Calculated properties

- rhombohedral NiFe [R3̄m, #166], on the lattice of FePd: revTPSS N(E) within ~0.2 eV of EF 1.352 states/eV per atom, average band velocity magnitude at EF 2.733 10⁵ m/s, spin polarization near EF -75.02 %, largest local magnetic moment (spin contribution) 2.949 μB; vs expt.: unstrained Fe0.5Ni0.5 (alloy, Fm-3m): ordered moment = 2.6 μB (for Fe, neutron diffraction and magnetometry)
- Rb [Im-3m]: r²SCAN+SOC N(E) within ~0.2 eV of EF 0.823 states/eV per atom, average band velocity magnitude at EF 8.241 10⁵ m/s
- monoclinic Sn₂Cu₃Ni₃ [Pm, #6], -0.75% uniaxial strain along [001]: DFT-PBEsol N(E) within ~0.2 eV of EF 0.505 states/eV per atom, energy relative to the unstrained structure 0.364 meV per atom, tension-positive uniaxial stress -1.184 GPa
- PMnO3 [P4mm], at 5 GPa: r²SCAN+rVV10 N(E) within ~0.2 eV of EF 0.229 states/eV per atom, spin polarization near EF 48.05 %, largest local magnetic moment (spin contribution) 3.281 μB
- hexagonal vanadium disilicide: DFT-PBEsol N(E) within ~0.2 eV of EF 0.581 states/eV per atom
- monoclinic Cu₄Ni₃ [C2/m, #12], +1% uniaxial strain along [010]: DFT-PBEsol (remark: doubtful) N(E) within ~0.2 eV of EF 0.839 states/eV per atom, spin polarization near EF -13.56 %
- orthorhombic TaTiGe₂Si₂ [F222, #22], -2.25% uniaxial strain along [100]: r²SCAN+rVV10 N(E) within ~0.2 eV of EF 0.259 states/eV per atom
- tetragonal WSrO₂Se [P4/mmm, #123]: PW91 N(E) within ~0.2 eV of EF 0.546 states/eV per atom
- MoNbS₄, nanosheet, +1.5% uniaxial strain in its plane, at right angles to a shortest lattice vector, other dimensions held: PW91 N(E) within ~0.2 eV of EF 0.472 states/eV per atom
- trigonal GaGe₂SbTe₅ [P3m1, #156], -1.5% biaxial strain in the (0001) plane: DFT-PBE N(E) within ~0.2 eV of EF 0.345 states/eV per atom
- CeB6 [Pm-3m]: DFT-PBE (remark: doubtful) N(E) within ~0.2 eV of EF 0.767 states/eV per atom, spin polarization near EF 66.82 %
- monoclinic MoW₇ [C2/m, #12]: r²SCAN+rVV10 N(E) within ~0.2 eV of EF 0.427 states/eV per atom
- Li3Ag [Fm-3m], +1.6% biaxial strain in the (001) plane: DFT (r2SCAN) N(E) within ~0.2 eV of EF 0.341 states/eV per atom, average band velocity magnitude at EF 8.335 10⁵ m/s, energy relative to the unstrained structure 0.357 meV per atom, avg. in-plane stress (+ = tension) 0.219 GPa
- orthorhombic CuLiAsCl [Pmmn, #59]: PBE+D3 N(E) within ~0.2 eV of EF 0.218 states/eV per atom
- Hf3ZrN2 [Amm2], +2.4% uniaxial strain along [001]: DFT-PBE N(E) within ~0.2 eV of EF 0.434 states/eV per atom
- cubic ZnBa [Pm3̄m, #221]: DFT-PBEsol N(E) within ~0.2 eV of EF 0.732 states/eV per atom, average band velocity magnitude at EF 6.358 10⁵ m/s
- trigonal CrMo₃N₄ [P3̄m1, #164], +0.8% uniaxial strain along [1-100]: DFT-PBE N(E) within ~0.2 eV of EF 0.576 states/eV per atom
- WOsP4 [Cm]: RPBE N(E) within ~0.2 eV of EF 0.163 states/eV per atom
- rhombohedral NbVCN [R3m, #160], -2.4% biaxial strain in the (0001) plane, other dimensions held: WC N(E) within ~0.2 eV of EF 0.408 states/eV per atom, average band velocity magnitude at EF 4.862 10⁵ m/s
- tetragonal Mn₂LaGe₂ [I4/mmm, #139]: DFT-PBEsol N(E) within ~0.2 eV of EF 0.651 states/eV per atom, spin polarization near EF -23.02 %, largest local magnetic moment (spin contribution) 1.991 μB; vs expt.: ordered moment = 3 μB (for Mn, 2 K, neutron diffraction)
- L12 Ag₃Au [Pm3̄m, #221]: PBE+SOC N(E) within ~0.2 eV of EF 0.275 states/eV per atom, average band velocity magnitude at EF 10.28 10⁵ m/s
- orthorhombic CrWO₆ [Pmm2, #25]: DFT-PBEsol N(E) within ~0.2 eV of EF 0.168 states/eV per atom
- trigonal MoNb₂TiN₄ [P3̄m1, #164], -1.5% biaxial strain in the (0001) plane, other dimensions held: rev-vdW-DF2 N(E) within ~0.2 eV of EF 0.376 states/eV per atom
- rhombohedral Ge₇C [R3, #146]: DFT (LDA) N(E) within ~0.2 eV of EF 0.208 states/eV per atom, isotropic shear modulus μ (Hill approximation) 47.28 GPa, VRH Young's modulus 118.3 GPa, elastic constant C11 149.2 GPa, elastic constant C12 53.25 GPa, elastic constant C13 44.41 GPa